| formula | space group | case | method | remark | result | experimental value |
|---|---|---|---|---|---|---|
| wurtzite ZnO | P63mc | -0.5% uniaxial strain along [1-100] | PET-OMAD-S+D3(BJ) (machine-learned potential) | without LO-TO splitting | highest phonon wavenumber at q = 0 (without LO–TO splitting) 540 cm-1 | ZnO (P63mc): highest zone-centre phonon = 552 cm⁻¹ (the silent B1 mode, at 10 K, by inelastic neutron scattering, on a single crystal) |
| SiH3Br | Cmc2_1, No. 36 | pressurized to 4 GPa | HSE06+D3 | - | unit-cell parameter a 6.513 Å; unit-cell parameter b 5.228 Å; c-axis length 8.075 Å; ρ 2.682 g/cm^3; mean NN distance 1.619 Å; min. Br–1NN distance 2.239 Å | - |